How well do first-principles methods describe KCo2As2 (I4/mmm)?

Band gap. Experiment gives 0 eV (a metal, no gap). Calculations give 0.00 eV with GGA-PBEsol, 0.00 eV with AM05, 0.00 eV with SG4, 0.00 eV with r²SCAN, 0.00 eV with LDA, 0.00 eV with MS2, 0.00 eV with r²SCAN+rVV10 and 0.00 eV with HSE.